In2SnC in P63/mmc, hexagonal / BEEF-vdW / enthalpy of formation 0.7 eV/atom
Ni4Re in I4/m, tetragonal / r2SCAN / enthalpy of formation 0.0 eV/atom
CdTi2Mo in P4/mmm / MS-B86bl / enthalpy of formation -0.1 eV/atom
AgYS2O8 in C2/m, monoclinic / MACE-MPA-0 (machine-learned potential) (remark: doubtful: it relaxed to a cell whose proportions differ from the given one's by over 8%) / enthalpy of formation -1.9 eV/atom
Pt3Al5 in Cmmm, orthorhombic / SevenNet-l3i5 (machine-learned potential) / enthalpy of formation -0.8 eV/atom
K2TeCl4Br2 in I4/mmm, tetragonal / PET-MAD-S 1.6 (machine-learned potential) / enthalpy of formation -1.4 eV/atom
Zr2CrAg in P4/mmm, tetragonal / WC (remark: doubtful: it includes the strain energy of another functional's geometry) / enthalpy of formation 0.0 eV/atom
CaZn in Cmcm, orthorhombic / TPSS (remark: doubtful: it includes the strain energy of another functional's geometry) / enthalpy of formation -0.2 eV/atom
RhCuIn3 in I4mm / r2SCAN / enthalpy of formation -0.1 eV/atom
Y3Pt2Ni3 in P-62m, hexagonal / LDA / enthalpy of formation -0.7 eV/atom
NiAgSn6 in P3 / PBEsol / enthalpy of formation 0.0 eV/atom
TlAuSe in Cmcm, orthorhombic / HSE06 / enthalpy of formation -0.3 eV/atom
Lu2ScNbO7 in Cmcm, orthorhombic / r2SCAN / enthalpy of formation -3.5 eV/atom
TiCo4Al3 in P4/mmm, tetragonal / PBEsol / enthalpy of formation -0.6 eV/atom
BaSrSn4O6 in Amm2 / optB88-vdW (remark: doubtful: it includes the strain energy of another functional's geometry) / enthalpy of formation -2.0 eV/atom
HfZr5N5 in C2/m, monoclinic / PBEsol / enthalpy of formation -1.8 eV/atom
Ga2ZnN in Cmcm, orthorhombic / PET-OMat-S (machine-learned potential) / enthalpy of formation 0.2 eV/atom
In2Ga2Al2PN5 in C2, monoclinic / PET-MAD-S 1.6 (machine-learned potential) / enthalpy of formation -0.6 eV/atom
InGa2Se3 in C2/m / rev-vdW-DF2 / enthalpy of formation -0.5 eV/atom
ordered Mo0.5W0.5FeAs2 in Pm, monoclinic / vdW-DF2 (remark: doubtful: it includes the strain energy of another functional's geometry) / enthalpy of formation 0.2 eV/atom
Ru8Ga in I4/mmm / r²SCAN+rVV10 / enthalpy of formation 0.0 eV/atom
Y4GeBiSe2 in Imma, orthorhombic, Imma site ordering, fraction of unlike pairs = 46% / PET-OMAD-S (machine-learned potential) / enthalpy of formation -1.4 eV/atom
Mg2Ni in Fm-3m, cubic / r2SCAN / enthalpy of formation 0.1 eV/atom [experiment: Mg2Ni (P6222): formation enthalpy -39.7 kJ/mol (by calorimetry)]
Hf2ReS3Se3 in Cm, monoclinic / SOGGA (remark: doubtful: it includes the strain energy of another functional's geometry) / enthalpy of formation -1.0 eV/atom